Calculated properties

| crystal | symmetry | system | theory | remark | result | measured |
|---|---|---|---|---|---|---|
| rhombohedral Sn2CGe | R3m, #160 | - | SevenNet-0 (machine-learned potential) | doubtful: it relaxed to a cell whose proportions differ from the given one's by over 8% | bulk modulus B 68 GPa | - |
| CoPtSi2 | Pmc21 | - | r2SCAN meta-GGA | - | V/N 13.2 Å^3/atom | - |
| rhombohedral Hf3SSe5 | R3, #146 | (0001)-plane biaxial strain: -1% | rev-vdW-DF2 | doubtful: the gap is so narrow that the bands may be inverted | hole conductivity effective mass (directional harmonic mean) 0.252 m_e | - |
| tetragonal ordered CsIn0.5Ga0.5Se2 | I-42m, #121 | - | DFT-LDA | doubtful | m_e* 0.23 m_e | - |
| orthorhombic Au2CuSn3 | Cmc2_1, #36 | (001)-plane biaxial strain: +1% | DFT (PBE) | - | V/N 22.6 Å^3/atom | - |
| monoclinic PbGe3Se4 | Cm, #8 | (010)-plane biaxial strain: +2% | HSE06 hybrid DFT | - | computed lowest direct band-gap energy E_dir 0.616 eV | - |
| trigonal ordered WS0.75Se1.25 | P3m1, #156 | - | PBE+D3(BJ) | - | theoretical density 9.001 g/cm^3; average nearest-neighbor distance 2.472 angstrom; unit-cell parameter a 3.230 angstrom; unit cell dimension c 25.05 angstrom; mean distance between the tungsten site and the 6 closest atoms 2.487 angstrom | - |
| body-centered tetragonal elemental tin | I4/mmm, #139 | initial space group: Immm | DFT (PBEsol) | - | electronic DOS in a window of about ±0.2 eV centered on the Fermi energy 0.534 states/eV per atom; average Fermi velocity 15.29 10⁵ m/s; relative energy ΔE (β-Sn structure = 0) 24.81 meV per atom | - |
| hexagonal HfSiC2 | P6_3mc, #186 | - | DFT (PBE) | - | E_form -0.05 eV/atom | - |
| HfZr2TiO8 | C222 | +3% biaxial strain in the (001) plane | r2SCAN meta-GGA | - | computed lowest direct band-gap energy E_dir 3.465 eV | - |
| cubic titania | Fd-3m, #227 | -2.4% [001] uniaxial strain | PET-MAD-S 1.6 (machine-learned potential) | - | V/N 24.1 Å^3/atom | unstrained TiO2 (P42/mnm): volume 10.41 Å³/atom (diffraction) |
| monoclinic ZrSn2GeSi2N8 | Pm, #6 | -4.5% [001] uniaxial strain | DFT-LDA | - | energy relative to the unstrained structure 3.777 meV per atom; uniaxial stress σ (positive in tension) -1.448 GPa | - |
| monoclinic ordered Hf0.5Zr0.25Ti0.25O2 | Pm, #6 | - | DFT (PBEsol) | - | V/N 11.0 Å^3/atom | - |
| trigonal Te | P3121 | - | DFT (PBEsol) | - | unit-cell parameter a 4.314 angstrom; unit cell dimension c 5.962 angstrom; theoretical density 6.615 g/cm^3; average nearest-neighbor distance 2.911 angstrom | a = 4.457, c = 5.927 Å (hexagonal), density 6.25 g/cm³ (metallic, 293 K) |
| YInO3 | R32 | - | vdW-DF-cx | - | V/N 13.9 Å^3/atom | YInO3 (P63cm): volume 13.86 Å³/atom (diffraction) |
| trigonal HgBe3S4 | P3m1, #156 | - | PBE+D3(BJ) | - | hole conductivity effective mass (directional harmonic mean) 0.698 m_e | - |
| rock-salt scandium monosulphide | Fm-3m, #225 | (111)-plane biaxial strain: +1.5% | DFT (PBEsol) | - | V/N 17.3 Å^3/atom | unstrained ScS (Fm-3m): volume 17.23 Å³/atom (diffraction) |
| KLaFeTaO6 | F-43m | - | PW91 | doubtful: the cells may be in different spin or electronic states, so their differences needn't come from the stated change | electronic DOS in a window of about ±0.2 eV centered on the Fermi energy 0.625 states/eV per atom; spin polarization around the Fermi energy -40.02 %; maximum atom-resolved spin moment 2.005 μ_B | - |
| ordered Hf0.5Zr0.5Se2 | - | two-dimensional structure, strained +2% along both in-plane axes | DFT (PBE) | - | CBM depth below vacuum 5.02 eV | - |
| rhombohedral AlB5N6 | R3, #146 | at a pressure of 4 GPa | GFN1-xTB (tight binding) | - | hole conductivity effective mass (directional harmonic mean) 1.044 m_e | - |
| monoclinic Au4Ag | C2/m, #12 | +0.5% [010] uniaxial strain | DFT (PBEsol) | - | electronic DOS in a window of about ±0.2 eV centered on the Fermi energy 0.273 states/eV per atom; energy relative to the unstrained structure 0.078 meV per atom; uniaxial stress σ (positive in tension) 0.278 GPa | - |
| rhombohedral SrAl2ZrO6 | R32, #155 | - | r2SCAN meta-GGA | - | computed lowest direct band-gap energy E_dir 3.969 eV | - |
| monoclinic InBAl2As4 | Pm, #6 | - | DFT-LDA | - | V/N 20.9 Å^3/atom | - |
| orthorhombic Sc2In3AlN6 | Fmmm, #69 | - | DFT (PBE) | doubtful | hole conductivity effective mass (directional harmonic mean) 0.611 m_e | - |
| tetragonal PtMn | P4/mmm, #123 | - | DFT (PBEsol) | doubtful: the run may have ended in a false, metastable or unconverged electronic or spin state | unit-cell parameter a 2.742 angstrom; unit cell dimension c 3.696 angstrom; theoretical density 14.94 g/cm^3; average nearest-neighbor distance 2.679 angstrom; smallest first-neighbour distance of manganese 2.679 angstrom; distance from Mn to its farthest first-shell neighbor 2.742 angstrom | a = 2.83, c = 3.66 Å (diffraction) |
| monoclinic MgZn5O6 | Cm, #8 | (001)-plane biaxial strain: -1.6% | SevenNet-l3i5 (machine-learned potential) | - | energy relative to the unstrained structure 3.303 meV per atom; direction-averaged in-plane stress σ_ip (positive for tension) -2.689 GPa | - |
| rhombohedral HfZr4CN4 | R3m, #160 | - | PET-MAD-S 1.6 (machine-learned potential) | - | elastic stiffness constant C44 168.0 GPa; ν_H 0.222; longitudinal wave speed c_L in a polycrystal 6.925 km s⁻¹; v_t (polycrystal) 4.137 km s⁻¹; θ_D from elastic constants 591.1 K | - |
| rhombohedral ScZnGaO4 | R3m, #160 | - | DFT-LDA | - | theoretical density 5.289 g/cm^3; average nearest-neighbor distance 1.945 angstrom; unit-cell parameter a 3.242 angstrom; unit cell dimension c 25.26 angstrom; mean distance between the gallium site and the 5 closest atoms 1.903 angstrom | - |
| rhombohedral Au5Sb | R32, #155 | - | DFT (PBEsol) | doubtful: it includes the strain energy of another functional's geometry | E_form 0.03 eV/atom | - |
| tetragonal LaPd2Ge2 | I4/mmm, #139 | - | DFT (PBE) | - | V/N 20.1 Å^3/atom | - |
| hexagonal W2MoTaS8 | P-6m2, #187 | - | PBE+D3(BJ) | - | E_form -1.01 eV/atom | - |
| tetragonal CsTiICl2 | P4/mmm, #123 | -2.25% [100] uniaxial strain, lateral dimensions fixed | LDA (VWN) | - | net spin moment 0.40 μB/atom | - |